vdW-DF2 gives α-ZrCr2 a modulus of elasticity in shear (isotropic) of 45.7 GPa, a polycrystalline Young's modulus E of 125 GPa, an isotropic Poisson's ratio of 0.373, a C11 of 220 GPa, a C12 of 137 GPa and a C13 of 137 GPa.

rVV10 gives FeGe(OH)6 [P1] a spin moment per Fe atom of 3.39 Bohr magnetons.

Experimentally, Mg2GeSe4 (Pnma) has a band gap of 2.02 eV (orthorhombic, single crystal). vdW-DF-cx predicts that Mg2GeSe4 [Pnma] has a computed minimum direct band gap of 1.50 eV.

Measurements on SnSe (Pnma) find a smallest direct gap of 1.07 eV (orthorhombic (GeS-type, Pnma), single crystal, 20 K, photoreflectance). HSEsol gives alpha-SnSe [Pnma] a computed minimum direct band gap of 1.11 eV.

In experiments on CsYHgSe3 (Cmcm), a = 4.223, b = 15.839, c = 10.997 Å (153 K, diffraction, on the paper's own axes). LAK gives CsYHgSe3 [Cmcm] a cell parameter a of 4.350 Å, a unit cell dimension b of 16.193 Å and a c of 11.286 Å.

B3LYP gives CsSnI3 [Pnma] (on the r2SCAN+rVV10 structure) (remark: it relaxed far from the starting structure) a computed band-gap energy of 1.6 eV.

HSE predicts that frohbergite (iron ditelluride) has a spin moment per Fe atom of 0.00 Bohr magnetons.

BEEF-vdW gives Ce3Pd3Bi4 [I-43d] a magnetic moment per atom of 0.0 μ_B/atom.

r²SCAN gives pyrite-type silicon diphosphide a formation energy from the elements of -0.1 eV/atom.

r2SCAN+rVV10 gives 1T-zirconium(IV) sulfide [P-3m1] (remark: the highest of several in any direction) a Γ-point LO phonon wavenumber of 350 cm-1.

As measured, TmAu3 (Pmmn) has a = 5.068, b = 6.03, c = 4.93 Å (diffraction, on the paper's own axes). revTPSS gives TmAu3 [Pmmn] a cell parameter a of 4.920 Å, a unit cell dimension b of 5.969 Å and a c of 5.078 Å.

G0W0@HSE06 gives BaAl4Se7 [Pc] (on the r2SCAN+rVV10 structure) a computed minimum direct band gap of 4.30 eV.